DFT results

Calculations on a (001)-oriented surface of Ru2CoAl2 (I4/mmm, tetragonal) (14.0 Å slab) with HSE06 hybrid DFT yield a DOS near EF (about ±0.2 eV) of 0.124 states/eV per atom, a spin polarization near EF of 90.46 % and a largest local magnetic moment (spin contribution) of 2.443 μ_B.

With AM05, we obtain for a C-for-N substitution (C_N) (site 2 of 4) in ZrTi2N3 (P-3m1, trigonal) (on 1 of 24 sublattice sites) a DOS near EF (about ±0.4 eV) of 0.372 states/eV per atom.

With HSE06 hybrid DFT, we obtain for a (001)-oriented surface of TaPd3 (Pmmn, orthorhombic) (14.5 Å slab) a theoretical E_gap of 0.00 eV.

Calculations on a (100)-oriented surface of CaCl2-type PtO2 (6.7 Å slab) with r2SCAN meta-GGA yield a surface formation energy of 1.97 J/m².

With r2SCAN meta-GGA, we obtain for a Hf-for-La substitution (Hf_La) in ordered Cs0.5Rb0.5LaO2 (P-6m2, hexagonal) (on 1 of 8 sublattice sites) an a of 3.690 Å, a lattice constant c of 13.48 Å, a mean dopant-site bond length (CN = 6) of 2.169 Å and a change in average atomic volume of -2.836 %.

Calculations on Rh16PbGe11Si4 (Cm, monoclinic) with TM yield a DOS near EF (about ±0.4 eV) of 0.441 states/eV per atom.

Calculations on a neutral Ni vacancy in VNi (P4/nmm) (32-atom cell, Ni-rich) with DFT-LDA (remark: doubtful: it includes the strain energy of another functional's geometry) yield a formation energy of 2.16 eV.

With HLE17, we obtain for a (100)-oriented surface of BeZnSe2 (Pmn2_1, orthorhombic) (9.5 Å slab) an electron affinity χ of 3.98 eV.

With SevenNet-l3i5 (machine-learned potential), we obtain for Y2Ni2Sn (P4/mbm, tetragonal) an elastic constant C44 of 30.08 GPa, a Voigt-Reuss-Hill Poisson ratio ν_VRH of 0.381, a polycrystalline longitudinal elastic wave velocity vl of 4.176 km s⁻¹, a vt (polycrystal) of 1.832 km s⁻¹ and a θD from elastic constants of 226.3 K.

Calculations on VSe (Pnma, orthorhombic) with r2SCAN meta-GGA yield an atomic volume of 15.9 Å^3/atom. As measured, VSe (P63/mmc) has a volume of 16.59 Å³/atom (diffraction).

Calculations on a Mn-for-Ta substitution (Mn_Ta) (8-fold site) in Ta3Ru4Al (R-3m, rhombohedral) (on 1 of 12 sublattice sites) with DFT (PBEsol) (remark: doubtful) yield a spin polarization near EF of -0.56 % and a total spin moment per cell of 4.096 μ_B.

Calculations on CsClF6 (R-3, rhombohedral) with DFT (PBEsol) (remark: doubtful) yield an electron effective mass m* of 2.92 mₑ.

Calculations on TiSe2 (R-3m) with optB88-vdW yield a DOS near EF (about ±0.2 eV) of 0.282 states/eV per atom and an average band velocity magnitude at EF of 3.153 10⁵ m/s.

Calculations on Re replacing Sn in Sn₆SiO₈ (F4̄3m, cubic) (8.33% Re doping) with TASK yield a total spin moment per cell of 1 μ_B and a largest local magnetic moment (spin contribution) of 1.011 μ_B.

Calculations on a (001)-oriented surface of ordered Ge0.4Si0.6 (C2/c, monoclinic) (H-terminated 9.3 Å slab) with DFT (PBEsol) yield an E_vac − E_VBM of 4.78 eV.

Calculations on neutral Ga on the Sc site (Ga_Sc) (13-fold site) in Sc6NiGa2 (P-62m, hexagonal) (27-atom simulation cell, with respect to the elemental phases) with PET-OMat-S (machine-learned potential) yield a formation energy of -0.18 eV.

With DFT (PBEsol), we obtain for a neutral Si-on-Ge antisite (next to 1 Si and 3 Sn) in Sn4SiGe3 (Pm) (32-atom cell, from the pure elements) a formation energy of 0.12 eV.

Calculations on a (101)-oriented surface of Ti5AlPb2 (I4/mcm, tetragonal) (11.6 Å slab) with HSE12s yield a work function φ of 3.85 eV.

Calculations on a (11-20)-oriented surface of KYO2 (P6_3/mmc, hexagonal) (8.6 Å slab) with N12-SX yield an E_vac − E_VBM of 3.65 eV.

With OFR2, we obtain for a Ti-for-Zr substitution (Ti_Zr) (next to 4 Mg and 8 Zr) in ordered Mg0.5Zn0.5Zr2 (P4/mmm, tetragonal) (on 1 of 16 sublattice sites) (remark: doubtful: it includes the strain energy of another functional's geometry) an energy of substitution of 0.25 eV.

With BEEF-vdW, we obtain for Sc25Cd2N27 (Immm, orthorhombic) (near configuration) (remark: doubtful: it includes the strain energy of another functional's geometry) a defect–defect interaction energy (negative if attractive) of 0.070 eV.

Calculations on a neutral S monovacancy (V_S) (site 6 of 10) in NbW4S10 (Cm, monoclinic) (supercell size: 30 atoms) with r2SCAN-L yield a DOS near EF (about ±0.4 eV) of 0.262 states/eV per atom.

Calculations on a (110)-oriented surface of CoPd3 (P4/mmm, tetragonal) (7.6 Å slab) with r2SCAN meta-GGA yield a total magnetic moment per atom of 0.78 μB/atom.

Calculations on Ga2Al6P6BiSb (Cm, monoclinic) with SevenNet-l3i5 (machine-learned potential) yield a Voigt–Reuss–Hill shear modulus of 30.04 GPa, a Hill-averaged Young's modulus of 77.77 GPa, a maximum zone-centre phonon frequency ω_max of the modelled cell of 391.3 1/cm, an enthalpy of mixing ΔH_mix from the P3m1 end members GaAl3P3Sb and GaAl3P3Bi of 3.536 meV atom⁻¹, a Voigt-Reuss-Hill Poisson ratio ν_VRH of 0.295 and a polycrystalline longitudinal elastic wave velocity vl of 5.299 km s⁻¹.